First-principles data

MACE-MPA-0 (machine-learned potential) predicts that wurtzite copper(I) chloride in P6_3mc has a volume per atom of 20.1 Å³/atom. Experimentally, CuCl (P63mc) has a volume of 21.25 Å³/atom (diffraction).
PET-MAD-S 1.6 (machine-learned potential) gives In2GaAl2As5 in Cm a Hill shear modulus of 33.80 GPa and a Hill Young's modulus EH of 85.73 GPa.
MACE-MPA-0 (machine-learned potential) predicts that a Ge_Ga center (next to 3 As and 1 Sb) in In2GaSbAs2 in P3m1 (substituted fraction x = 1/6) has a substitution energy E_sub of 0.87 eV.
r²SCAN gives the (100) surface of α-cristobalite SiO2 in P43212 (12.6 Å film) an EA of 3.86 eV. Experimentally, SiO2 (phase not stated) has an electron affinity of 0.9 eV.
PBE gives Ti4Ta2MoWSi8 in Amm2 (remark: doubtful: it includes the strain energy of another functional's geometry) a mixing enthalpy with respect to Pmm2 Ti2TaMoSi4 and Pmm2 Ti2TaWSi4 of -0.353 meV atom⁻¹.
PBE predicts that the (110) face of pyrite-type cobalt ditelluride (6.7 Å thick layer) has a surface energy γ of 0.61 J m⁻².
SevenNet-0 (machine-learned potential) predicts that a neutral H vacancy (site 2 of 2) in H4NF in P63mc (36-atom cell, from the pure elements) has an E_form of 3.00 eV.
PBE predicts that a Si_Sb center in GaAlSbBi in R3m (substituted fraction x = 1/7) (remark: doubtful) has a substitution energy E_sub of 0.87 eV.
SevenNet-l3i5 (machine-learned potential) predicts that the (010) face of MnP-type palladium monosilicide in Pnma (6.9 Å thick layer) has a surface energy γ of 1.14 J m⁻².
HSE06 predicts that a Bi_Se center in a sheet of Sb2SeTe2 (biaxial ε∥ = +1.2%, doping level 1 in 7) has an EA of 5.05 eV.
r²SCAN gives the (100) surface of Li3PS2Se2 in P-421m (6.2 Å film) an EA of 3.38 eV.
PBEsol gives the (110) surface of B2 CoAl in Pm-3m (12.0 Å film) a vacuum work function of 4.97 eV.
EAM (force field) predicts that Co2NiAg in P3m1 has a bulk modulus K of 142 GPa.
PBE+D4 predicts that a two-dimensional crystal of Bi2Te2Se in R-3m (2 layers thick) has an EA of 4.57 eV.
PBEsol predicts that Zr substituting for La in LaIr3Ge2 in P6/mmm (1 in 6) has an a-axis length of 5.590 angstrom, a unit-cell parameter c of 3.826 angstrom, an avg. dopant–NN distance (20 neighbors) of 3.366 angstrom and a ΔV_atom/V_atom of -0.777 %.
optB86b-vdW gives a two-dimensional crystal of GeSb2Se4 in R3m (1 monolayer) (remark: doubtful) an ionization potential of 5.00 eV.